We ran r²SCAN on ZrIn₂ (space group Fddd, no. 70) and found that its mass per unit volume is 7.706 g/cm^3, its mean nearest-neighbor separation is 3.018 Å, its lattice parameter a is 5.905 Å, its b-axis length is 9.078 Å, its unit-cell parameter c is 10.32 Å and its average of the 10 shortest interatomic distances from the In site is 3.159 Å. We ran MACE-MPA-0 (machine-learned potential) on orthorhombic BaSi₂ ((010) in-plane biaxial strain of +0.8%) and found that its volume is 29.4 Å³/atom. When unstrained BaSi2 (Pnma) is measured, the volume is 29.03 Å³/atom (diffraction). We ran r²SCAN on Li₃TaO₄ (space group C2/m, no. 12) ((001) in-plane biaxial strain of -2%) and found that its strain energy is 5.999 meV/atom and its avg. in-plane stress (+ = tension) is -5.176 GPa. We ran HSE on Nb₅VIn₂ (space group I4/mmm, no. 139) and found that its K0 is 153 GPa. When Ba4RhAsCl2 (space group P2/m) is calculated with r²SCAN+D3(BJ), the average electron effective mass is 0.52 m₀. When HfTiN₂O (space group I4mm, no. 107) (+1.6% biaxial strain in (110), no Poisson relaxation) is calculated with GGA-PBEsol (remark: without LO-TO splitting), the top zone-centre optical mode is 758 1/cm. When Ag₂HgSnS₂Se₂ (space group Fmm2, no. 42) (+2.4% biaxial strain in (001), no Poisson relaxation) is calculated with GGA-PBEsol, the lowest zone-centre optic mode frequency (negative when imaginary) is 27.03 1/cm. We ran PET-MAD-S 1.6 (machine-learned potential) on BeHgPb₂As₄ (space group I4̄2m, no. 121) and found that its lowest zone-centre optic mode frequency (negative when imaginary) is 40.98 1/cm. We ran r²SCAN on Ta₄Nb₂V (space group Cmmm, no. 65) and found that its volume is 17.7 Å³/atom. We ran rev-vdW-DF2 on Cd2Sn2SeTe3 (space group R3m) and found that its volume is 29.7 Å³/atom. We ran HSE12 on Zn₂Ga₂O₅ (space group R3m, no. 160) and found that its calculated direct band gap is 3.576 eV and its directionally averaged hole effective mass (harmonic mean) is 1.377 m₀. We ran PBEsol+D3 on Ba2AuP (space group Fm-3m) (-0.75% biaxial strain in the (111) plane) and found that its volume is 28.5 Å³/atom. We ran r²SCAN+rVV10 on Y2InAl (space group Amm2) (on the lattice of Y2InSn) (remark: doubtful) and found that its avg. Fermi velocity vF is 2.937 10⁵ m/s. We ran HSE06+D3(BJ) on SnS₂ (space group R3̄m, no. 166) and found that its calculated direct band gap is 2.520 eV. When SnS2 (CdI2 type (C6), P-3m1) is measured, the smallest direct gap is 2.88 eV (direct transition, optical absorption). When YHf₂B₆ (space group P6/mmm, no. 191) is calculated with r²SCAN, the K0 is 226 GPa. When CsMgAgS₂ (space group Cmme, no. 67) is calculated with optPBE-vdW, the E_form is -1.19 eV/atom. We ran r²SCAN+SOC on Ta₃Ru (space group Immm, no. 71) and found that its E_form is -0.29 eV/atom. When Cd2P2O7 (space group C2/m) is calculated with r²SCAN, the calculated direct band gap is 4.297 eV. When Nb₂CrZn (space group P4/mmm, no. 123) is calculated with HSE, the calculated band gap is 0.00 eV. We ran r²SCAN+SOC on Nb₂Ta₄Mo₃ (space group P3̄m1, no. 164) and found that its E_form is -0.09 eV/atom. When V₂In (space group I4/mmm, no. 139) is calculated with LDA, the volume is 15.2 Å³/atom. We ran LDA on ZnScAlSSe₃ (space group P1, no. 1) and found that its volume is 23.9 Å³/atom. When In₃Al₂AsN₂P₂ (space group Cm, no. 8) is calculated with HSE, the volume is 19.1 Å³/atom. We ran r²SCAN on SrRuFeB₂ (space group I4̄m2, no. 119) (remark: without LO-TO splitting) and found that its top zone-centre optical mode is 605 1/cm.